First-principles data

Zr3TiSi4 (Cm) was studied in HSE06, where its density of states within about 0.4 eV of the Fermi level equals 0.286 states/eV per atom, its highest zone-centre vibration of the computed cell equals 439.6 cm⁻¹ and its energy of mixing from ZrSi and TiSi in the Cmcm structure equals 33.97 meV/atom.

Within HSE06, Ca1 Cd1 O1 Te1 (P6_3mc, no. 186) is found to have a formation energy of -1.51 eV per atom.

Cl4 Hg1 Ti2 (C2/m, no. 12) (at 0.5 GPa) was studied in PET-OMAD-S+D3(BJ) (machine-learned potential), where its volume equals 21.7 Å³ per atom.

Within HSE12s, K2SrSnTe4 (I-42m) is found to have a volume of 37.4 Å³ per atom.

Within PBEsol, C1 F1 O3 Rb1 Sr1 (P-6m2, no. 187) (lattice parameters set to KSrCO3F values) is found to have a mean electron effective mass of 0.56 electron masses.

Within PBEsol on HSE06 bands with spin–orbit coupling, ordered Sc0.5In0.5N (P4/nmm, no. 129) ((001) biaxial strain, ε = -0.75%) is found to have an electron mobility at 300 K (normal to the strained plane) of 0.001 cm²/(V s) and a hole mobility at 300 K (normal to the strained plane) of 0.340 cm²/(V s).

Within MVS, Au1 La1 Mg1 P2 (P3m1, no. 156) is found to have a mean electron effective mass of 0.48 electron masses.

Within MS0, Ca1 Cu1 Sb1 (P6_3/mmc, no. 194) is found to have a density of states within about 0.2 eV of the Fermi level of 0.174 states/eV per atom.

chalcopyrite silver indium sulfide (I-42d, no. 122) (uniaxial strain ε = -1% along [100]) was studied in PBEsol, where its energy relative to the unstrained cell equals 0.196 meV/atom and its uniaxial stress, positive in tension equals -0.259 GPa.

Within HSE06, Au1 Rb3 S1 Se1 (R3c, no. 161) is found to have a computed smallest direct gap of 3.066 eV.

Within revTPSS, Au1 La1 Pd2 (R3m, no. 160) (remark: doubtful: it includes the strain energy of another functional's geometry) is found to have a formation energy of -0.54 eV per atom.

Within PBEsol, A15 Cr3Pt (at 1.5 GPa) is found to have a lowest optical phonon at the zone centre (negative if imaginary) of 87.40 cm⁻¹.

Ca1 La2 O6 Ti1 (C2/m, no. 12) was studied in PBEsol, where its volume equals 13.3 Å³ per atom.

Within PBEsol, B1 Mg1 N2 Na1 (I-4m2, no. 119) (uniaxial strain ε = -0.75% along [001]) is found to have a static dielectric constant of 6.0.

Within r2SCAN, ordered Sc2Hf0.5Ti0.5In3 (I4/mmm, no. 139) is found to have a spin polarisation near the Fermi level of 16.84 % and a largest spin moment on one atom of 0.934 μB.

Within PBEsol, Al2 Ir1 Pt2 (C2/m, no. 12) is found to have a volume of 15.0 Å³ per atom.

Within LDA, Ge1 Hf1 O8 Ti2 (Cmmm, no. 65) is found to have a volume of 10.4 Å³ per atom.

LuAuTe2 (R-3m) was studied in r2SCAN, where its lowest optical phonon at the zone centre (negative if imaginary) equals 43.50 cm⁻¹.

zirconium digermanide (Fddd, no. 70) was studied in PET-OMAD-S (machine-learned potential), where its volume equals 17.6 Å³ per atom. In the lab, ZrGe2 (Cmcm) shows a volume of 17.78 Å³/atom (diffraction).

Ag2 Bi1 In1 (Pm, no. 6) (at 8 GPa) was studied in r2SCAN, where its volume equals 20.9 Å³ per atom.

Within MACE-MPA-0 (machine-learned potential), ordered Mg0.25Cd0.5Zn0.25Se (R3m, no. 160) (lattice parameters set to MgCd2ZnS4 values) (remark: without LO-TO splitting) is found to have a highest zone-center phonon frequency of 355 cm⁻¹.

ordered Mg0.25Cd0.25Zn0.5O (Cmmm, no. 65) was studied in SevenNet-0 (machine-learned potential), where its lowest optical phonon at the zone centre (negative if imaginary) equals -30.63 cm⁻¹.

Within PET-MAD-S 1.6 (machine-learned potential), ordered In0.6Ga0.2Al0.2P (R3m, no. 160) is found to have a volume of 23.5 Å³ per atom.

wurtzite CdSe (P63mc) (+1% biaxial strain in the (10-10) plane) was studied in Stillinger-Weber (force field) (remark: without LO-TO splitting), where its highest zone-center phonon frequency equals 257 cm⁻¹.